W2Co3PtNi2 (Pmm2) (+1.5% uniaxial strain along [001]) was studied in AM05, where its density of states within about 0.2 eV of the Fermi level equals 0.775 states/eV per atom.

CsRb2Ag3BiSb (R3m) was studied in DFT-PBEsol, where its lattice constant a equals 6.380 Å, its lattice constant c equals 23.03 Å, its density equals 5.879 g/cm³ and its mean distance to the nearest neighbour equals 3.124 Å.

Within HISS+SOC, Rh3NiAl4 (P4/mmm) is found to have a calculated band gap of 0.00 eV.

Within DFT-PBEsol, KNaSrCaI6 (R3) (uniaxial strain ∥ [11-20]: +1%) is found to have a lattice constant a of 8.239 Å, a lattice constant c of 21.53 Å, a density of 3.719 g/cm³, a mean distance to the nearest neighbour of 3.165 Å, a shortest distance from K to its first shell of neighbours of 3.390 Å and a longest distance from K to its first shell of neighbours of 3.584 Å.

Within DFT-PBEsol, HfV4C4P (I4/mmm) is found to have a volume of 10.8 Å³/atom.

Measurements on YB6 (Pm-3m) find a bulk modulus of 165.9 GPa (cubic CaB6-type, 300 K, synchrotron X-ray diffraction in diamond anvil cell). YB6 (Pm-3m) was studied in SevenNet-l3i5 (machine-learned potential), where its bulk modulus equals 175 GPa.

Ti2Fe2RhPdAl2 (P-4m2) was studied in PBEsol+DMFT, where its calculated band gap equals 0.00 eV.

SrMnNiSi2 (C2) was studied in PBEsol+DMFT, where its largest lasting moment of a d shell in the paramagnet equals 1.553 μB, its largest instantaneous moment of a d shell equals 2.442 μB and its mass enhancement of the quasiparticles equals 2.432.

IrPt4Ag3 (P3m1) ((0001) in-plane biaxial strain of +1.5%) was studied in MGGAC, where its density of states within about 0.2 eV of the Fermi level equals 0.930 states/eV per atom and its spin polarisation near the Fermi level equals -6.49 %.

Ga4Al3N3As4 (Imm2) ((010) in-plane biaxial strain of +2%) was studied in PET-OMat-S (machine-learned potential), where its energy relative to the unstrained cell equals 7.501 meV/atom and its mean in-plane stress, positive in tension equals 3.369 GPa.

Within PET-OMat-S (machine-learned potential), NbRuNiSi3 (R3m) is found to have a shear modulus (Hill average) of 47.28 GPa, a Young's modulus (Hill average) of 129.5 GPa, an elastic constant C11 of 209.4 GPa, an elastic constant C12 of 122.8 GPa, an elastic constant C13 of 146.1 GPa and an elastic constant C33 of 263.2 GPa.

Within PBEsol+U, Gd2B3C2 (Cmmm) (uniaxial strain ∥ [001]: +0.75%) is found to have a calculated band gap of 0.00 eV.

Within DFT-PBEsol, corundum-type V2O3 ((11-20) in-plane biaxial strain of -1%) is found to have a net magnetic moment of 0.43 μB/atom.

In the lab, ZrS (P4/nmm) shows a volume of 19.88 Å³/atom (diffraction). ZrS (P4/nmm) was studied in GFN1-xTB (tight binding), where its volume equals 20.1 Å³/atom.

SrGaSiH (P3m1) ((10-10) in-plane biaxial strain of -1.2%) was studied in DFT-PBEsol (remark: doubtful: the gap is so narrow that the bands may be inverted), where its mean electron effective mass equals 0.30 m_e.

Within DFT (r2SCAN), scheelite-type LuVO4 (I41/a) (+1.6% biaxial strain in the (001) plane, other dimensions held) is found to have a mean electron effective mass of 2.26 m_e.